DFT results

At the PBE+D3(BJ) level, MoReS3Se (space group P3m1) shows a cell volume per atom of 17.5 Å³ per atom.
At the DFT-r2SCAN level, marcasite-type ruthenium diantimonide shows a cell volume per atom of 21.5 Å³ per atom. In the lab, RuSb2 (Pnnm) shows a volume of 21.05 Å³/atom (diffraction).
At the optB88-vdW level, copper indium ditelluride (CuInTe2) (space group R3m) shows a cell volume per atom of 31.0 Å³ per atom. When CuInTe2 (I-42d) is measured, the volume is 29.33 Å³/atom (diffraction).
According to MACE-MPA-0+D3(BJ) (machine-learned potential), ordered LaTa0.5Nb0.5O4 (space group P2) (-0.5% uniaxial strain along [001]) has a cell volume per atom of 13.8 Å³ per atom.
At the MACE-MPA-0 (machine-learned potential) level, AlCu (space group P63/mmc) shows a cell volume per atom of 15.6 Å³ per atom. Measurements on AlCu (C2/m) find a volume of 14.03 Å³/atom (diffraction).
According to SevenNet-l3i5 (machine-learned potential), HfW2TiO8 (space group Cmmm) (remark: doubtful: it relaxed to a cell whose proportions differ from the given one's by over 8%) has a cell volume per atom of 12.0 Å³ per atom.
At the PET-OMat-S (machine-learned potential) level, HfTi2N2O (space group I4mm) (-1.5% biaxial strain in the (001) plane) shows a cell volume per atom of 10.3 Å³ per atom.
According to SevenNet-l3i5+D3(BJ) (machine-learned potential), PtS2Se2Sn (space group Pm) has a cell volume per atom of 21.2 Å³ per atom.
According to PET-OMat-S (machine-learned potential), Fe2NiPt (space group P2/m) (+0.75% biaxial strain in the (001) plane) has a cell volume per atom of 12.8 Å³ per atom.
At the PW91 level, 4H-carborundum shows a cell volume per atom of 10.5 Å³ per atom. Experiment gives SiC (R3m) a volume of 10.33 Å³/atom (diffraction).
At the DFT-PBEsol level, MgHgSeTe (space group R3m) shows a cell volume per atom of 30.5 Å³ per atom.
According to PBE+U, Cu6F18MnV2 (space group P-3m1) has a cell volume per atom of 13.0 Å³ per atom.
At the PET-OMat-S (machine-learned potential) level, WC-type NbN (space group P-6m2) shows a cell volume per atom of 11.1 Å³ per atom. Experiment gives it a volume of 10.44 Å³/atom (diffraction).
According to DFT-PBEsol, hexagonal tungstic oxide (space group P6/mmm) (-0.8% uniaxial strain along [0001]) has a cell volume per atom of 15.0 Å³ per atom. Measurements on unstrained WO3 (P6/mmm) find a volume of 14.99 Å³/atom (diffraction).
At the MACE-MPA-0 (machine-learned potential) level, Bi7Pt4Sb (space group R3) shows a cell volume per atom of 26.2 Å³ per atom.
According to DFT-r2SCAN, Si3GeO8 (space group Pmmm) (+1.5% uniaxial strain along [100]) has a cell volume per atom of 8.2 Å³ per atom.
According to DFT (LDA), lead(II) selenide (PbSe) (space group Cmcm) has a cell volume per atom of 26.5 Å³ per atom. In the lab, PbSe (Fm-3m) shows a volume of 28.45 Å³/atom (120 K, diffraction).
At the DFT-PBE level, alpha-Zr (space group P63/mmc) (+2% biaxial strain in the (10-10) plane) shows a cell volume per atom of 23.9 Å³ per atom. Measurements on unstrained Zr (P63/mmc) find a volume of 23.28 Å³/atom (diffraction).
According to PET-OMat-S (machine-learned potential), strontium orthoplumbate (Sr2PbO4) (space group Pbam) (+1.5% uniaxial strain along [100]) has a cell volume per atom of 16.3 Å³ per atom. As measured, unstrained Sr2PbO4 (Pbam) has a volume of 15.47 Å³/atom (diffraction).
At the GFN1-xTB (tight binding) level, α-gallium(III) nitride shows a cell volume per atom of 13.0 Å³ per atom. In the lab, it shows a volume of 11.52 Å³/atom (diffraction).
According to DFT-PBEsol, klockmannite CuSe (space group P63/mmc) (-1% uniaxial strain along [0001]) has a cell volume per atom of 19.4 Å³ per atom. When unstrained CuSe (P63/mmc) is measured, the volume is 19.31 Å³/atom (diffraction).
According to DFT-PBE, CoNi2Si6 (space group P-3m1) (+0.5% biaxial strain in the (0001) plane) has a cell volume per atom of 13.2 Å³ per atom.
At the PET-MAD-S 1.6 (machine-learned potential) level, Al4NiPt3 (space group R3) (-1% uniaxial strain along [1-100]) shows a cell volume per atom of 13.9 Å³ per atom.
At the DFT-PBE level, BaC2MgO6 (space group R-3m) (started as R-3m) shows a cell volume per atom of 12.6 Å³ per atom. Experimentally, it has a volume of 12.21 Å³/atom (diffraction).